crystal, space group, system, experimental value, method, remark, result
LiAgTa2O6, #155, -, -, GGA-PBE, doubtful: the cell and its end members may not have kept one structure, alloy formation enthalpy from the R-3c parent compounds AgTaO3 and LiTaO3 23.55 meV per atom
Ta2O5, Cmmm, "(110) surface, 3.7 Å film", -, GGA-PBE, -, ionization energy 6.79 eV
RhCo, #166, -, -, vdW-DF-C09, -, average DOS within approximately ±0.2 eV of the Fermi level 1.597 states/eV per atom; average band velocity magnitude at E_F 3.402 10⁵ m/s; spin polarisation in the vicinity of the Fermi level -21.94 %; largest atomic spin magnetic moment 1.753 μ_B
ordered WS0.5Se1.5, #26, "two-dimensional structure, 2 ML", -, PBE+D3(BJ), -, cleavage energy E_cl 0.60 J/m2
rock-salt lutetium bismuthide, #225, "(001)-oriented surface, film 18.4 angstroms in thickness", -, rSCAN, -, average DOS within approximately ±0.2 eV of the Fermi level 0.090 states/eV per atom
tungsten sulfoselenide (WSeS), #12, -, "WSeS (P3m1): optical gap 1.89 eV (film, 1 layer, 4 K, reflectance contrast and photoluminescence)", HSE06 hybrid DFT, -, computed widest DOS gap near the Fermi level E_F 1.547 eV; computed highest occupied to lowest unoccupied eigenvalue gap 1.547 eV
tantalum carbide (TaC), -, "film, in (110) orientation,, ca. 8 Å thick, outermost tantalum exchanged for niobium", -, GGA-PBEsol, -, average distance from each atom to its closest neighbor 2.139 Å; thickness t measured between outermost atomic centres 6.289 Å; nearest-neighbour separation between a substitutional atom and the host film 2.085 Å
Laves phase CsBi2, -, -, -, r2SCAN+D3(BJ), doubtful, average DOS within approximately ±0.4 eV of the Fermi level 0.330 states/eV per atom
4H-germanium carbide, #186, "point defect Al_Ge (site 2 of 2), -2% biaxial strain in the (0001) plane, 1/16 doping", -, DFT-LDA, doubtful, total magnetic moment per cell 0.089 μ_B; largest atomic spin magnetic moment 0.021 μ_B
Fe3Ni2, #12, "(100)-oriented surface, film 11.3 angstroms in thickness", -, AM05, doubtful: it includes the strain energy of another functional's geometry, γ_surf 2.86 J/m2
wurtzite magnesium sulfide, -, "(10-10)-oriented surface, film 13.9 angstroms in thickness", -, GGA-PBEsol, -, ionization energy 6.41 eV
Hf2Si2SeS, P4mm, "Cl substituting for S, 1 in 4", -, PET-OMat-S+D3(BJ) (machine-learned potential), -, substitutional energy 0.62 eV
ordered Hg0.5Zn0.5Te, #160, "(11-20)-oriented surface, film 4.4 angstroms in thickness", -, HSEsol, -, EA 3.35 eV
GeHf2O6, C222, -, -, GGA-PBE, doubtful: it includes the strain energy of another functional's geometry, formation enthalpy -2.64 eV/atom
Al4In2PAs5, #6, -, -, r2SCAN meta-GGA, -, computed band gap 1.65 eV
Ge4H, -, "two-dimensional structure, H → F in the outermost H layer", -, revPBE+D3(BJ), doubtful: so small a gap may close between the k-points, computed band gap 0.04 eV
Mg2ZnO3, #71, "(010)-oriented surface, film 4.3 angstroms in thickness", -, GGA-PBE, -, ionization energy 5.06 eV
ordered Ge1.5Si1.5N4, #166, "point defect Li_i^0, 28-atom cell, chemical potentials of the pure elements", -, GGA-PBE, -, E_form 2.67 eV
Ti2CrN3, #139, "(110)-oriented surface, film 8.4 angstroms in thickness", -, GGA-PBE, -, magnetic moment 0.44 μB per atom
KLaTi2O6, I-42m, -, -, PBE0, -, computed direct band gap 4.223 eV
CdZnTe2, R3m, "(11-20) surface, 4.4 Å film", -, GGA-PBEsol, -, γ_surf 0.24 J/m2
YSc2F9, #164, -, -, GGA-PBE, -, formation enthalpy -4.02 eV/atom
Si2CGe, #31, "(100)-oriented surface, film 3.4 angstroms in thickness", -, GGA-PBEsol, -, EA 4.06 eV
TiCoCuAl, P4mm, "(110) surface, 9.9 Å film", -, PW91, doubtful: it includes the strain energy of another functional's geometry, γ_surf 1.58 J/m2